{"formula": "zirconium(IV) sulfide (ZrS2)", "sg": "Pbcn", "xc": "DFT (PBEsol)", "volume [Å³/atom]": 21.8}
{"formula": "InAl5", "sg": "P2/m", "xc": "DFT (PBE)", "volume [Å³/atom]": 18.4}
{"formula": "AlGaO3", "sg": "R3c", "case": "+1% [0001] uniaxial strain", "xc": "DFT (PBEsol)", "volume [Å³/atom]": 9.2}
{"formula": "YScInN3", "sg": "I4mm", "xc": "SevenNet-0+D3(BJ) (machine-learned potential)", "volume [Å³/atom]": 12.9}
{"formula": "ordered Ga0.5Al0.5N", "sg": "P3m1", "case": "P3m1 site ordering, fraction of unlike pairs = 12%", "xc": "DFT (PBEsol)", "volume [Å³/atom]": 10.9}
{"formula": "In2B2N3P", "sg": "P3m1", "xc": "PBE+D3(BJ)", "volume [Å³/atom]": 13.1}
{"formula": "ordered Mg1.5Cd1.5Sb2", "sg": "P-42m", "case": "under 3 GPa", "xc": "DFT (PBEsol)", "volume [Å³/atom]": 27.4}
{"formula": "antifluorite dilithium telluride", "xc": "DFT (PBEsol)", "volume [Å³/atom]": 22.3, "measured": "volume = 22.93 Å³/atom (diffraction)"}
{"formula": "AgVW2O8", "sg": "C2/c", "xc": "PBE+U", "volume [Å³/atom]": 12.4}
{"formula": "α-disodium molybdate", "case": "-1.5% (111) biaxial strain", "xc": "PET-MAD-S 1.6 (machine-learned potential)", "volume [Å³/atom]": 13.0, "measured": "unstrained Na2MoO4 (Fd-3m): volume = 13.50 Å³/atom (298 K, diffraction)"}
{"formula": "TiCoSi", "sg": "Pnma", "case": "+1.5% uniaxial strain along [010]", "xc": "PET-MAD-S 1.6 (machine-learned potential)", "volume [Å³/atom]": 12.9}
{"formula": "β-SnS", "sg": "Cmcm", "xc": "DFT-LDA", "volume [Å³/atom]": 22.6, "measured": "SnS (Pnma): volume = 24.19 Å³/atom (diffraction)"}
{"formula": "La2FeCoSi2", "sg": "P-4m2", "case": "-0.75% (001) biaxial strain", "xc": "PET-OMat-S (machine-learned potential)", "volume [Å³/atom]": 19.7}
{"formula": "PtS2", "sg": "P-3m1", "case": "-1.5% uniaxial strain along [11-20]", "xc": "MACE-MPA-0+D3(BJ) (machine-learned potential)", "remark": "doubtful: it relaxed to a cell whose proportions differ from the given one's by over 8%", "volume [Å³/atom]": 18.3, "measured": "unstrained PtS2 (P-3m1): volume = 18.26 Å³/atom (diffraction)"}
{"formula": "LaBiFe2O6", "sg": "R3", "case": "-0.8% (0001) biaxial strain", "xc": "DFT (PBEsol)", "remark": "doubtful: the cells may be in different spin or electronic states, so their differences needn't come from the stated change", "volume [Å³/atom]": 11.3}
{"formula": "C11b tungsten silicide", "case": "-3.6% [001] uniaxial strain", "xc": "DFT-LDA", "volume [Å³/atom]": 12.9, "measured": "unstrained WSi2 (I4/mmm): volume = 13.48 Å³/atom (diffraction)"}
{"formula": "ordered Sc0.75In0.25N", "sg": "Pmmm", "xc": "rev-vdW-DF2", "volume [Å³/atom]": 11.7}
{"formula": "GeSc2Te4", "sg": "I-4m2", "xc": "DFT (PBE)", "volume [Å³/atom]": 29.4}
{"formula": "TiVSi4", "sg": "P2/c", "case": "-2% [100] uniaxial strain", "xc": "DFT (r2SCAN)", "volume [Å³/atom]": 13.1}
{"formula": "CuAu-ordered Ga2SbAs", "sg": "P-4m2", "case": "+0.75% biaxial strain in the (100) plane", "xc": "PW91", "volume [Å³/atom]": 27.6}
{"formula": "ZrCrN2", "sg": "P4/mmm", "case": "+0.75% (001) biaxial strain", "xc": "DFT (PBEsol)", "volume [Å³/atom]": 10.6}
{"formula": "ordered NiGe0.25Si0.75", "sg": "P21", "xc": "DFT (r2SCAN)", "volume [Å³/atom]": 12.2}
{"formula": "Mn2Fe2Co", "sg": "Cm", "case": "+3.6% biaxial strain in the (001) plane", "xc": "DFT (PBEsol)", "remark": "doubtful", "volume [Å³/atom]": 10.6}
{"formula": "cubic perovskite CsCdF3", "sg": "Pm-3m", "case": "+2% uniaxial strain along [110]", "xc": "DFT (r2SCAN)", "volume [Å³/atom]": 18.2}